Computed values

At the DFT-LDA level, a P-for-Sn substitution in SnGe3 (space group P3m1, No. 156) (with 11.1% phosphorus) shows a DOS within ~0.4 eV of EF of 0.156 states/eV per atom.

At the DFT-LDA level, the neutral Si vacancy (next to 3 C) in CSi3 (space group P3m1, No. 156) (36-atom host supercell) shows a DOS within ~0.4 eV of EF of 0.163 states/eV per atom.

According to DFT (PBE), Ga3P2As (100) (space group I-4m2, No. 119) (film thickness 7.8 Å) (remark: doubtful: it includes the strain energy of another functional's geometry) has a surface energy γ of 0.66 J/m2.

At the HSE06@PBE level, B1 MgS (001) (film thickness 10.4 Å) shows an electron affinity χ of 2.23 eV.

According to DFT (PBEsol), the neutral N self-interstitial in GeSi5N8 (space group I-4, No. 82) (28-atom host supercell) has a total magnetic moment per cell of 1 μB and a maximum local spin moment of 0.327 μB.

At the DFT (PBE) level, a (001) surface slab of MgTe (~12 Å thick, outermost Te replaced by S) shows an ionization energy of 4.69 eV.

According to LDA+U, hexagonal Gd2O3 (0001) (space group P-3m1, No. 164) (film thickness 17.5 Å) has a maximum local spin moment of 6.862 μB.

Measurements on the (10-10) surface of ZnO (P63mc) find an electron affinity of 4.6 eV (single crystal, (10-10) face, sputtered and annealed, extrapolated to time zero after annealing, ARUPS). At the HSE06@PBE level, ZnO (10-10) (film thickness 11.4 Å) shows an electron affinity χ of 4.86 eV.

At the SevenNet-l3i5 (machine-learned potential) level, the neutral Li vacancy in alpha-LiAlO2 (supercell size: 64 atoms, reference: pure elements) shows a formation enthalpy of 4.01 eV.

At the MACE-MPA-0+D3(BJ) (machine-learned potential) level, In2Ga2Te2SeS (space group Cm, No. 8) shows a VRH shear modulus G of 14.37 GPa, an E_VRH of 36.54 GPa, a highest Gamma-point phonon wavenumber of the calculated cell of 257.3 cm-1, an E_mix (ref. In4Te2SeS and Ga4Te2SeS, both Cm) of -3.831 meV/atom and a Poisson's ratio (Voigt–Reuss–Hill average) of 0.271.

Experiment gives Sc2ZnS4 (Fd-3m) a = 10.483 Å (spinel). According to DFT (PBE), Sc2ZnS4 (space group Fd-3m, No. 227) has a unit cell dimension a of 10.54 Å.

At the LAK level, Zn substituting for B in calcite LuBO3 (space group R-3c) (25% Zn) shows a calculated largest spacing between adjacent energy levels near the Fermi level of 3.851 eV and a calculated gap between the highest occupied and lowest unoccupied levels of 0.000 eV.

At the PBE+D3(BJ) level, an atomically thin sheet of beta-PbO (3-layer stack) shows an electron affinity χ of 2.49 eV.

At the PBE+D3(BJ) level, an atomically thin sheet of WTiMoS6 (space group Cm, No. 8) (2-layer stack) (remark: doubtful) shows an electron affinity χ of 5.77 eV.

At the vdW-DF2 level, an Al-for-Zn substitution (site 1 of 2) in MgZnTe2 (space group R3m, No. 160) (on 1 of 8 sublattice sites) (remark: doubtful: it includes the strain energy of another functional's geometry) shows a substitution energy of 0.56 eV.

According to r2SCAN meta-GGA, D023-ZrGa3 (100) (space group I4/mmm, No. 139) (film thickness 8.0 Å) has an electron work function of 4.19 eV.

According to DFT (PBE), a (001) surface slab of GeO2 (~9 Å thick, outermost O replaced by Te) has a DOS within ~0.2 eV of EF of 0.377 states/eV per atom.

According to DFT (PBE), a Co-for-Ru substitution in RuNiAl4 (space group R-3m, No. 166) (on 1 of 4 sublattice sites) (remark: doubtful: it includes the strain energy of another functional's geometry) has a substitution energy of 0.21 eV.

According to PET-MAD-S 1.6+D3(BJ) (machine-learned potential), Al3GaPN3 (space group P63mc, No. 186) has a C44 of 84.19 GPa, a highest Gamma-point phonon wavenumber of the calculated cell of 701.1 cm-1, an E_mix (ref. Al3GaN4 and Al3GaP4, both P63mc) of 182.4 meV/atom, a Poisson's ratio (Voigt–Reuss–Hill average) of 0.274, a calculated Vickers hardness (empirical relation) of 13.49 GPa and a longitudinal acoustic velocity (polycrystalline average) of 8.816 km/s.

At the DFT-LDA level, a Sn-for-P substitution in InPS4 (space group I-4, No. 82) (on 1 of 5 sublattice sites) shows a substitution energy of 1.46 eV.

According to DFT-LDA, P substituting for C (site 1 of 3) in TiTa3C3 (space group R3m) (16.7% P) has a unit cell dimension a of 3.099 Å, a c of 30.84 Å, an average distance from the dopant site to its 6 nearest neighbors of 2.474 Å and a per-atom volume change ΔV/V0 of 5.303 %.

At the DFT (PBE) level, the neutral Sc vacancy in half-Heusler ScPtSb (24-atom host supercell) shows a mean radial displacement of the defect's first coordination shell (positive outward) of 0.071 Å and a maximum atomic displacement in the host lattice of 0.071 Å.

According to optB88-vdW, an atomically thin sheet of TaSnSe4 (space group P2/m, No. 10) (1L) has a ΔEf of -0.45 eV atom⁻¹.

At the DFT (PBE) level, a neutral interstitial H atom in Ge3SiO8 (space group C2/m, No. 12) (supercell size: 36 atoms, reference: pure elements) (remark: doubtful: it includes the strain energy of another functional's geometry) shows a formation enthalpy of 2.53 eV.

At the PBE+D3(BJ) level, an atomically thin sheet of In2GaSe3 (space group Cm, No. 8) (2-layer stack) shows an energy of cleavage of 0.31 J/m2.

When bulk InGaS3 (P61) is measured, the band gap is 2.73 eV (imaging spectroscopic ellipsometry). At the DFT (PBEsol) level, InGaS3 (001) (space group C2/m, No. 12) (film thickness 21.0 Å) shows a calculated VBM–CBM gap of 0.00 eV.

According to DFT (PBEsol), a N-for-C substitution in GeSiCSn (space group R3m, No. 160) (on 1 of 7 sublattice sites) has a DOS within ~0.4 eV of EF of 0.126 states/eV per atom.

According to PET-OMAD-S (machine-learned potential), InGaSb2 (space group P3m1, No. 156) has a C44 of 18.65 GPa, a Poisson's ratio (Voigt–Reuss–Hill average) of 0.291, a calculated Vickers hardness (empirical relation) of 3.196 GPa, a longitudinal acoustic velocity (polycrystalline average) of 3.573 km/s, an aggregate shear-wave velocity VS of 1.938 km/s and a Debye temperature (elastic) of 203.8 K.

Experiment gives MgGeN2 (Pna21) a band gap of 4.28 eV (film, optical transmittance). According to PBE+D3(BJ), the (11-20) surface of MgGeN2 (space group P3m1) (6.5 Å film) has a calculated minimum direct energy gap of 1.043 eV.

According to r2SCAN meta-GGA, an Ag-for-Pt substitution in hexagonal PtSn (with 12.5% silver) has a DOS within ~0.4 eV of EF of 0.373 states/eV per atom.

At the DFT (PBEsol) level, CsTlTiF6 (space group P3m1) shows a ⟨ε∞⟩ of 2.733.

At the PET-MAD-S 1.6+D3(BJ) (machine-learned potential) level, AgCuClBr (space group P3m1) shows a C11 of 45.02 GPa, a C12 of 38.44 GPa, a C13 of 42.35 GPa, a C33 of 71.68 GPa and a C44 of -5.31 GPa.